Computed values

monoclinic Fe5CoNi4 in #12; DFT-PBEsol; density of states within about 0.2 eV of the Fermi energy 0.804 states/eV per atom; spin polarization ratio near the Fermi energy -51.49 %; maximum spin magnetic moment on a single atom 2.647 Bohr magnetons
trigonal AlSbO4 in #154; DFT-PBEsol; effective mass of electrons 0.47 m_e
monoclinic TiSiO4 in #4; DFT-PBE (remark: doubtful: it includes the strain energy of another functional's geometry); heat of formation -2.91 eV per atom
triclinic Te4Se5 in #1, (100) in-plane biaxial strain of +0.75%; DFT-PBEsol; distance from tellurium to the furthest atom in its first coordination sphere 3.274 Å; (100) out-of-plane strain -0.736 %
monoclinic InVSe4 in #14, uniaxial strain ∥ [010]: -1%; DFT-PBEsol; density of states within about 0.4 eV of the Fermi energy 0.529 states/eV per atom; spin polarization ratio near the Fermi energy 12.62 %; maximum spin magnetic moment on a single atom 1.458 Bohr magnetons; strain energy per atom 0.825 meV/atom; uniaxial stress (+ tensile, − compressive) -1.204 GPa
trigonal Ge3C in #156; MACE-MPA-0 (machine-learned potential); atomic volume 17.3 A^3/atom
LaYIn2O6 in P3m1, at 9 GPa; DFT-r2SCAN; volume change -5.493 %
antifluorite Na2S in #225, (001) in-plane biaxial strain of +1%; PBE+D3(BJ); strain energy per atom 0.722 meV/atom; mean in-plane stress σ∥ (positive = tensile) 0.632 GPa
orthorhombic MnPt2Ni9 in #65; PET-OMat-S (machine-learned potential); isotropic shear modulus μ (Hill approximation) 84.82 GPa; Young's modulus E in the Hill approximation 221.3 GPa
tetragonal SrCaSn2O6 in #123; PW91; heat of formation -2.13 eV per atom
ZnCdSeTe in P3m1; PBE0@PBE; calculated direct gap Eg,dir 1.642 eV
rhombohedral C3Si2 in #160; r²SCANh; calculated band gap 1.10 eV
R-phase BiFeO3, uniaxially strained by +1% along [11-20], zero transverse strain; DFT-PBE (remark: not the ground state); magnetization M 0.79 μB/atom; vs measured: BiFeO3 (perovskite): saturation moment per atom = 0.01 μB (in a saturating field, 5 K, weak ferromagnetism of canted antiferromagnet, epitaxial film, SQUID magnetometry)
orthorhombic Li2Al in #63; DFT (LDA); atomic volume 15.6 A^3/atom
hexagonal LiCuSb in #186; PET-OMAD-S (machine-learned potential) (remark: without LO-TO splitting); maximum zone-center phonon frequency (no LO-TO splitting) 293 cm⁻¹
alpha-SrSi2, +2.25% biaxial strain in (001), no Poisson relaxation; DFT-PBEsol; nearest-neighbor distance averaged over all atoms 2.694 Å; minimum first-shell coordination distance d_min of Si 2.412 Å; distance from silicon to the furthest atom in its first coordination sphere 2.415 Å
Ti2TaRu3 in P4/mmm; DFT-PBE; atomic volume 15.0 A^3/atom
rhombohedral NiRu in #166; LAK (remark: doubtful: it includes the strain energy of another functional's geometry); heat of formation 0.24 eV per atom
trigonal TiTaNbC3 in #156; DFT-r2SCAN; density of states within about 0.2 eV of the Fermi energy 0.313 states/eV per atom
YAlO3 in Imma; DFT-r2SCAN; isotropic shear modulus μ (Hill approximation) 107.4 GPa; Young's modulus E in the Hill approximation 274.8 GPa; energy per atom referenced to the R-3c structure -1.23 meV/atom; Poisson's ratio (Voigt–Reuss–Hill average) 0.279; polycrystalline longitudinal elastic wave velocity vl 8.071 km/s; vs measured: YAlO3 (Pnma): longitudinal speed of sound = 8.13 km/s (at room temperature, from the elastic moduli and density)
rhombohedral Hf2Si3C4Ge in #160; rev-vdW-DF2; density of states within about 0.2 eV of the Fermi energy 0.171 states/eV per atom
Cu3Au-type NbIr3, at p = 7.5 GPa; DFT (LDA); density of states within about 0.2 eV of the Fermi energy 0.386 states/eV per atom; mean magnitude of the group velocity on the Fermi surface 6.300 10⁵ m/s; isotropic shear modulus μ (Hill approximation) 238.5 GPa; Young's modulus E in the Hill approximation 596.3 GPa; second-order elastic constant C11 631.8 GPa; second-order elastic constant C12 280.4 GPa
hexagonal Sn2CGe in #186, (0001) in-plane biaxial strain of +1%; optB86b-vdW; density of states within about 0.2 eV of the Fermi energy 0.197 states/eV per atom
hexagonal GeSiC2 in #187, at p = 4 GPa; optB88-vdW; atomic volume 14.2 A^3/atom
zinc-blende GaN; GW (G₀W₀@PBE); calculated direct gap Eg,dir 2.459 eV; vs measured: band gap = 3.3 eV (zincblende, 0 K)
tetragonal MgHgCl4 in #115; HSE06@PBE; calculated band gap 3.68 eV
cubic perovskite MgTiO3; DFT-PBE; atomic volume 11.3 A^3/atom; vs measured: MgTiO3 (R-3): volume = 10.25 Å³/atom (diffraction)
tetragonal SiZrO4 in #119, (001) in-plane biaxial strain of -1.2%; rigid-ion Morse (force field) (remark: doubtful: it relaxed to a cell whose proportions differ from the given one's by over 8%); atomic volume 11.6 A^3/atom; vs measured: unstrained SiZrO4 (I41/amd): volume = 10.95 Å³/atom (diffraction)
tetragonal MnFe3Ni4 in #139; DFT-PBE; cell parameter a 5.084 Å; c-axis lattice parameter 7.109 Å; ρ_calc 8.265 g/cm3; nearest-neighbor distance averaged over all atoms 2.528 Å
Ge2SbGaTe5 in P3m1; DFT-PBEsol; density of states within about 0.2 eV of the Fermi energy 0.290 states/eV per atom
cubic Sn2CdIn in #225; PET-OMAD-S (machine-learned potential); second-order elastic constant C11 44.00 GPa; second-order elastic constant C12 54.55 GPa; second-order elastic constant C44 6.68 GPa
cubic BAs; DFT-PBEsol; atomic volume 13.7 A^3/atom; vs measured: volume = 13.63 Å³/atom (diffraction)